DFT results

According to DFT-HSE06, neutral antisite Pd on the Cu sublattice in orthorhombic Hf4PdCu [No. 65] (36-atom cell) has a density of electronic states g(E) within roughly 0.4 eV on either side of the Fermi level of 0.506 states/eV per atom.
According to DFT-HSE06, the (11-20) face of rhombohedral Sc5C [No. 166] (9.8 Å film) has a work function φ of 3.07 eV.
At the DFT-r2SCAN level, substitutional Ni on the Ta site in wolframite-type scandium tantalate [No. 13] (1 in 4) shows a total spin moment per cell of 1 Bohr magnetons and a maximum spin magnetic moment on a single atom of 0.354 Bohr magnetons.
According to r²SCAN+D3(BJ), substitutional Ge on the vanadium site in orthorhombic magnesium orthovanadate (Mg3V2O8) [No. 64] (1 in 4) has a total spin moment per cell of 1 Bohr magnetons and a maximum spin magnetic moment on a single atom of 0.319 Bohr magnetons.
At the r²SCAN+D3(BJ)-ATM+SOC level, the (10-10) face of hexagonal KSrSb [No. 194] (10.0 Å film) (remark: doubtful: it includes the strain energy of another functional's geometry) shows a surface energy σ of 1.00 J/m^2.
According to PET-OMat-S+D3(BJ) (machine-learned potential), a neutral vacancy on the N sublattice (next to 2 In, 3 Sc and 1 Y) in orthorhombic YSc3In2N6 [No. 38] (24-atom cell, from the pure elements) has a formation enthalpy of 2.35 eV.
At the HSE12 level, monoclinic Ge3SiC4 [No. 8] shows a computed electronic band gap of 0.67 eV.
According to DFT-HSE06, cubic CmO [No. 225] (remark: not the ground state) has a magnetic moment of 3.45 μB per atom.
At the DFT-r2SCAN level, the (110) surface of SrSc4Ni5 [P4/mmm] (9.0 Å film) shows a work function φ of 3.09 eV.
At the DFT-r2SCAN level, substitutional Ge on the In site (site 1 of 2) in tetragonal Pd12In3Sn [No. 123] (1 in 6) shows a substitution energy E_sub of 0.58 eV.
According to SCAN+rVV10, a neutral Se-on-Pt antisite (site 1 of 5) in Pt5SSe8Te [P3m1] (45-atom cell, from the pure elements) (remark: doubtful: it includes the strain energy of another functional's geometry) has a formation enthalpy of 2.20 eV.
According to DFT-HSE06, the (010) surface of Cs2LiSb [Cmcm] (21.8 Å film) has an E_vac − E_VBM of 2.67 eV.
At the DFT-HSE06 level, a neutral vacancy on the Sr sublattice in trigonal Sr2Mg6Zn3 [No. 157] (33-atom cell) shows a density of electronic states g(E) within roughly 0.4 eV on either side of the Fermi level of 0.524 states/eV per atom.
According to DFT-HSE06, a neutral vacancy on the Si sublattice (next to 4 Ge) in rhombohedral Sn2Si4CGe5 [No. 146] (24-atom cell) has a density of electronic states g(E) within roughly 0.4 eV on either side of the Fermi level of 0.213 states/eV per atom.
According to DFT-PBEsol, orthorhombic Sr2InGaO5 [No. 46] has a crystallographic density Dx of 5.587 g/cm3, a ⟨dNN⟩ of 2.070 Å, an a-axis length of 15.10 Å, a b lattice parameter of 6.029 Å, a lattice constant c of 5.742 Å and a mean interatomic distance between strontium and its 9 nearest neighbouring atoms of 2.776 Å.
According to DFT-PBEsol, monoclinic CuBi2S4 [No. 12] has a density of electronic states g(E) within roughly 0.4 eV on either side of the Fermi level of 0.456 states/eV per atom.
At the DFT-r2SCAN level, a neutral Mn vacancy in Li2MnZrSe4 [P2/m] (32-atom cell, from the pure elements) (remark: not the ground state) shows a formation enthalpy of 2.36 eV.
At the HISS+SOC level, the (10-11) face of trigonal SrOs2O6 [No. 162] (6.8 Å film) shows an E_vac − E_VBM of 5.01 eV.
According to DFT-PBEsol, a slab cut parallel to the (11-20) plane of FrZnBi (about 9 Å thick, with Sb for the outermost Bi) has a computed minimum direct energy gap of 0.883 eV.
According to DFT-PBEsol, a neutral vacancy on the Ba sublattice (next to 4 Ba and 4 Sr) in orthorhombic Ba3Sr [No. 63] (32-atom cell, Sr-rich) has a formation enthalpy of 1.08 eV.
According to DFT-r2SCAN, the (101) face of tetragonal Sc5CuZn4 [No. 123] (9.6 Å film) has a work function φ of 3.59 eV.
At the DFT (LDA) level, the (110) face of orthorhombic Co2Ni2GeSi3 [No. 42] (4.4 Å film) shows a density of electronic states g(E) within roughly 0.2 eV on either side of the Fermi level of 0.857 states/eV per atom and a maximum spin magnetic moment on a single atom of 0.000 Bohr magnetons.
At the DFT-PBEsol level, the (010) surface of CaAg2GeF8 [Cmmm] (11.4 Å film) shows an E_vac − E_VBM of 6.16 eV.
According to HSEsol+SOC, a neutral vacancy on the Al sublattice in tetragonal Ca2LaAlN [No. 123] (30-atom cell) has a density of electronic states g(E) within roughly 0.4 eV on either side of the Fermi level of 0.499 states/eV per atom.
At the rVV10 level, monoclinic Bi2TeSe2 [No. 8] shows a volume of 32.5 A^3/atom. When Bi2TeSe2 (R-3m) is measured, the volume is 29.43 Å³/atom (diffraction).
At the r²SCAN+rVV10 level, substitutional Cr on the Co site in cubic CoHfF6 [No. 225] (1 in 4) (remark: doubtful: the run may have ended in a false, metastable or unconverged electronic or spin state) shows a density of electronic states g(E) within roughly 0.4 eV on either side of the Fermi level of 0.359 states/eV per atom, a spin polarization around the Fermi energy of -59.02 %, a total spin moment per cell of 11.9 Bohr magnetons and a maximum spin magnetic moment on a single atom of 2.960 Bohr magnetons.
According to DFT-HSE06, a sheet of MnSnS4 [P2/m] (2 layers) has a maximum spin magnetic moment on a single atom of 3.573 Bohr magnetons.
According to TASK, the (001) face of tetragonal AuAl [No. 129] (21.0 Å film) has a work function φ of 3.77 eV.
At the r²SCAN+rVV10 level, O substituting for Se in 1T-TiSe2 [P-3m1] (1 in 18) (remark: doubtful: the average over energy may be far from the value at the Fermi level itself, and can even change the other way) shows a density of electronic states g(E) within roughly 0.4 eV on either side of the Fermi level of 0.257 states/eV per atom.
At the DFT-HSE06 level, substitutional Pb on the In site in cubic CaYAgIn [No. 216] (1 in 8) shows a density of electronic states g(E) within roughly 0.4 eV on either side of the Fermi level of 0.388 states/eV per atom.
According to WC, tetragonal Zr2Ir2CoNiAl2 [No. 115] has a magnetic moment of 0.14 μB per atom.
At the BEEF-vdW level, neutral antisite Pd on the Al sublattice in rhombohedral PdNi3Ga3Al [No. 146] (32-atom cell, from the pure elements) (remark: doubtful: it includes the strain energy of another functional's geometry) shows a formation enthalpy of 1.56 eV.